1. In2NiIr2Zr3Mg (Amm2): DFT-PBEsol volume 17.9 Å³ per atom
2. Pb3HgTe4 (P4/mmm): vdW-DF-cx volume 32.7 Å³ per atom
3. YAl2GaN4 (Cmmm): SevenNet-l3i5 (machine-learned potential) volume 10.5 Å³ per atom
4. Hg4PbTe5 (I-4m2): DFT (r2SCAN) volume 37.9 Å³ per atom
5. RuBaO4 (I4_1/a): DFT (r2SCAN) (remark: not the ground state) volume 16.7 Å³ per atom
6. lead thiosilicate (Pb2SiS4) (Ama2): DFT-PBEsol volume 23.9 Å³ per atom [measured: Pb2SiS4 (P21/c): volume = 24.43 Å³/atom (diffraction)]
7. VCuO3 (Im-3), (111) plane strained biaxially by +0.8%: DFT (r2SCAN) volume 9.5 Å³ per atom
8. monoclinic barium bismuth oxide (C2/m), +1.5% [001] uniaxial strain: MACE-MPA-0 (machine-learned potential) volume 17.3 Å³ per atom [measured: unstrained BaBiO3 (C2/m): volume = 16.35 Å³/atom (diffraction)]
9. Sn3Ge2Si7 (P3m1): DFT (r2SCAN) volume 24.0 Å³ per atom
10. antifluorite Rb2O (Fm-3m), at 1.5 GPa: DFT-PBEsol volume 23.7 Å³ per atom [measured: Rb2O (Fm-3m) at ambient pressure: volume = 25.52 Å³/atom (diffraction)]
11. ScO2 (C2/m), +1.2% biaxial strain in the (001) plane: SevenNet-l3i5+D3(BJ) (machine-learned potential) volume 10.8 Å³ per atom
12. 4Hb-tantalum(IV) sulfide (P6_3/mmc), +1.5% [1-100] uniaxial strain: rev-vdW-DF2 volume 19.2 Å³ per atom [measured: unstrained TaS2 (Fmm2): volume = 35.06 Å³/atom (diffraction)]
13. Li2GdZn9 (C2/m): PBE+U volume 15.9 Å³ per atom
14. SnMgB4 (P6/mmm): PET-MAD-S 1.6 (machine-learned potential) volume 10.9 Å³ per atom
15. La3Cu3Sb4 (I-43d): MS-PBEl volume 23.6 Å³ per atom
16. Rh7Al (Fm-3m): DFT (r2SCAN) volume 13.7 Å³ per atom
17. OsCrTa2 (P4/mmm): hybrid DFT (HSE06) volume 15.2 Å³ per atom
18. orthorhombic PdTi martensite, -1% [001] uniaxial strain: DFT-PBEsol volume 15.0 Å³ per atom [measured: unstrained PdTi (Pm-3m): volume = 16.08 Å³/atom (diffraction)]
19. GePbC2 (P3m1): r²SCAN+rVV10 volume 15.2 Å³ per atom
20. CF3I (Cmce), at 0.5 GPa: r²SCAN+D3(BJ) volume 19.3 Å³ per atom
21. C6H14Se5 (C2), P = 3 GPa: r²SCAN+D3(BJ) volume 10.7 Å³ per atom
22. B19 AuTi martensite: DFT (r2SCAN) volume 16.9 Å³ per atom [measured: AuTi (Pm-3m): volume = 17.23 Å³/atom (diffraction)]
23. Sn3PtSr (I4mm): LAK volume 27.5 Å³ per atom
24. Fe2ZrSb (P6_3/mmc): hybrid DFT (HSE06) (remark: not the ground state) volume 17.4 Å³ per atom